First-principles data

Mo5Ta2C3N4 [No. 187], boron-on-carbon substitution (B(C)) (next to 3 Mo and 3 Ta), x_B = 16.7% / r2SCAN+SOC / density of states within about 0.4 eV of the Fermi level 0.441 states/eV per atom
SnZrS3 [Pnma] / hybrid DFT (HSE06) / volume 25.3 Å³/atom [experiment: volume = 23.63 Å³/atom (295 K, diffraction)]
Sn4GeS4Se6 [No. 8], 2D sheet, 2L / rVV10 / ionization potential 6.16 eV
Ga4ZnAs4S (11-20) [No. 160], d_slab = 7.9 Å / mBEEF / ionization potential 5.54 eV
NdZnAsO [P4/nmm] / DFT (PBEsol) / density of states within about 0.2 eV of the Fermi level 1.450 states/eV per atom / spin polarisation near the Fermi level 99.47 % / largest spin moment on one atom 2.906 μB
LaF2I [No. 166], neutral lanthanum vacancy defect (Vac(La)), 32-atom simulation cell / DFT-LDA (remark: doubtful: the pseudopotential, basis or grid may have caused an error) / theoretical widest gap near the Fermi level 2.711 eV / theoretical gap between filled and empty levels 0.000 eV
Ag3Y3Si2Ge [No. 157], arsenic-on-silicon substitution (As(Si)), on 1 of 6 sublattice sites / DFT (r2SCAN) / substitution energy -0.95 eV
WNbTiN3 [No. 156], neutral niobium on the tungsten site (Nb(W)), 24-site supercell, all Δμ = 0 relative to the elemental phases / hybrid DFT (HSE06) (remark: doubtful: it includes the strain energy of another functional's geometry) / formation energy -2.23 eV
MgBrAt [No. 12], 2D sheet, 2L / HSE06+D3 / mean distance to the nearest neighbour 2.775 Å / height between the outermost atoms 10.61 Å / mean spacing of the layers 6.997 Å
inverse Heusler CoMn2Ge (110), d_slab = 8.0 Å / DFT-LDA (remark: doubtful: it includes the strain energy of another functional's geometry) / surface energy 2.70 J/m2
In2AgNi (010) [No. 44], d_slab = 4.3 Å / DFT (PBEsol) (remark: doubtful: the cells may differ in a second way, such as a distortion that only some of them made, so their differences needn't come from the stated change) / work function 4.06 eV
Ca4Bi2O [I4/mmm], Cl substituting for O, 1 in 5 / DFT (r2SCAN) / theoretical widest gap near the Fermi level 1.325 eV / theoretical gap between filled and empty levels 0.000 eV
Sc4RuRh2Sn [R-3m], neutral Sc-on-Ru antisite, 32-atom cell, from the pure elements / hybrid DFT (HSE06) (remark: doubtful: it includes the strain energy of another functional's geometry) / formation energy 2.66 eV
CoBaSe2O8 [No. 12] / PBEsol+SOC / largest spin moment on one atom 2.569 μB / largest orbital moment on one atom, in size 0.123 μB
CaLiAs [No. 129] / hybrid DFT (HSE06) / formation energy -1.16 eV/atom
BiPd9Hf2 [No. 123], neutral bismuth on the palladium site (Bi(Pd)) (site 1 of 4), 24-atom simulation cell / DFT (PBEsol) / density of states within about 0.4 eV of the Fermi level 0.322 states/eV per atom
ZnBeTe2 (11-20) [No. 156], d_slab = 4.1 Å / hybrid DFT (HSE06) / mean distance to the nearest neighbour 2.410 Å / distance between the film's outermost nuclei 2.704 Å / shortest distance between two atoms 2.354 Å
Ga2Ru8Ta5Zr [No. 10] / DFT (r2SCAN) / formation energy -0.52 eV/atom
MgSe2 [No. 166], neutral magnesium on the selenium site (Mg(Se)), 24-atom simulation cell / DFT (r2SCAN) / largest shift of a host atom 0.363 Å
SnSi6C2Ge5 [No. 160], lead-on-silicon substitution (Pb(Si)) (site 5 of 6), on 1 of 18 sublattice sites / hybrid DFT (HSE06) / density of states within about 0.4 eV of the Fermi level 0.038 states/eV per atom
CdAs4 [No. 14] / rMS-RPBEl / density of states within about 0.4 eV of the Fermi level 0.079 states/eV per atom
Pt2Co (110) [No. 141], d_slab = 6.7 Å / DFT (PBEsol) / density of states within about 0.2 eV of the Fermi level 1.335 states/eV per atom / spin polarisation near the Fermi level -42.99 % / largest spin moment on one atom 2.109 μB
Mg2LaSi2 [P4/mmm], Pb substituting for Si, 1 in 16 / DFT-LDA (remark: doubtful: it includes the strain energy of another functional's geometry) / substitution energy 0.64 eV
GaTi3Zr3Sb2 [No. 189], neutral interstitial antimony (Sb(i)), 27-site supercell, all Δμ = 0 relative to the elemental phases / hybrid DFT (HSE06) (remark: doubtful: it includes the strain energy of another functional's geometry) / formation energy 3.58 eV